Formula & Space group & System & Theory & Remark & Result & measured \\
\hline
3R-copper aluminum dioxide & - & biaxial ε$_∥$ = +3%, (10$\bar{1}$0) plane & r2SCAN-L & - & theoretical direct band gap 2.668 eV & - \\
tetragonal Ba$_3$CdN$_2$O & P4/mmm & - & HSE06 hybrid DFT & - & theoretical direct band gap 1.200 eV; G$_{Hill}$ 30.25 GPa; VRH-averaged elastic modulus E 77.69 GPa; elastic modulus C$_{11}$ 92.13 GPa; elastic modulus C$_{12}$ 29.48 GPa; elastic modulus C$_{13}$ 41.78 GPa & - \\
Pb4SSe3 & R-3m & - & B3LYP & - & theoretical direct band gap 1.126 eV & - \\
rhombohedral Cd$_5$S$_2$Se$_3$ & R$\bar{3}$m & - & HISS & - & theoretical direct band gap 1.204 eV & - \\
monoclinic N$_2$SeS$_2$O$_2$ & C2/c & external pressure of 2 GPa & HSE06+D3(BJ) & - & theoretical direct band gap 2.276 eV & - \\
rhombohedral NaAg$_2$ScCl$_6$ & R$\bar{3}$ & -1% axial strain in the [1$\bar{1}$00] direction & HSE06 hybrid DFT & doubtful: the cell may not be fully relaxed & theoretical direct band gap 4.779 eV; total energy per atom referenced to zero strain 0.216 meV atom⁻¹ & - \\
trigonal CdZn$_2$SeTe$_2$ & P3m1 & - & PBEsol+D3 & - & theoretical direct band gap 0.189 eV & - \\
Ba3Lu4O9 & R3 & +0.75% uniaxial strain along [1-100] & r2SCAN+SOC & - & theoretical direct band gap 3.769 eV & unstrained Ba3Lu4O9 (R3): band gap 5.64 eV (powder, diffuse reflectance) \\
monoclinic MgZnHfTiN$_4$ & P2/m & +2.4% (001) biaxial strain, out-of-plane dimension fixed & TPSS & - & theoretical direct band gap 0.885 eV & - \\
trigonal ZrSnPtS$_6$ & P3m1 & shear strain of +2.25% between the [1$\bar{1}$00] and [0001] directions & r2SCAN+D3(BJ) & - & theoretical direct band gap 1.472 eV & - \\
tetragonal bismuth sesquioxide & P$\bar{4}$2$_1$c & - & DD-r2SCANH & - & theoretical direct band gap 3.163 eV & band gap 2.58 eV (β, tetragonal) \\
monoclinic NaH$_2$N & C2 & - & v2-sregTM & - & theoretical direct band gap 1.994 eV & - \\
C40 chromium disilicide & P6$_2$22 & external pressure of 15 GPa & DFT (PBEsol) & - & theoretical direct band gap 0.599 eV & CrSi2 (P6222) at ambient pressure: smallest direct gap 0.67 eV (optical absorption) \\
trigonal RbAg$_3$Te$_2$ & P$\bar{3}$m1 & biaxial ε$_∥$ = +0.8%, (0001) plane & r2SCAN meta-GGA & - & theoretical direct band gap 2.289 eV & - \\
tetragonal Zn$_4$SeS$_2$Te & I$\bar{4}$ & +2% (100) biaxial strain, out-of-plane dimension fixed & HSE06 hybrid DFT & - & theoretical direct band gap 2.414 eV & - \\
monoclinic Sr$_2$YAgSe$_4$ & P2/m & external pressure of 4 GPa & TASK & - & theoretical direct band gap 2.079 eV & - \\
monoclinic MgZn$_3$S$_2$Te$_2$ & Pm & - & DFT (PBEsol) & - & theoretical direct band gap 0.649 eV & - \\
cubic ZrAuGa & F$\bar{4}$3m & - & r2SCAN meta-GGA & - & theoretical direct band gap 0.880 eV & - \\
rhombohedral BaCaTe$_2$ & R$\bar{3}$m & - & HSE06 hybrid DFT & - & theoretical direct band gap 2.975 eV & - \\
B3As2Sb & I-4m2 & +4.5% shear strain between [001] and [110] & HSE03 & - & theoretical direct band gap 1.259 eV & - \\
rhombohedral CdZn$_2$In$_2$O$_6$ & R3m & biaxial ε$_∥$ = -3%, (11$\bar{2}$0) plane & DSH & - & theoretical direct band gap 3.092 eV & - \\
trigonal CsKPbF$_6$ & P3m1 & biaxial ε$_∥$ = -1%, (0001) plane & OFR2 & - & theoretical direct band gap 3.722 eV & - \\
Pb2Ge2S3Se & R-3m & - & HISS+SOC & - & theoretical direct band gap 0.342 eV & - \\
orthorhombic Ag$_2$CdSiSe$_2$Te$_2$ & Fmm2 & - & HSE06 hybrid DFT & - & theoretical direct band gap 1.027 eV & - \\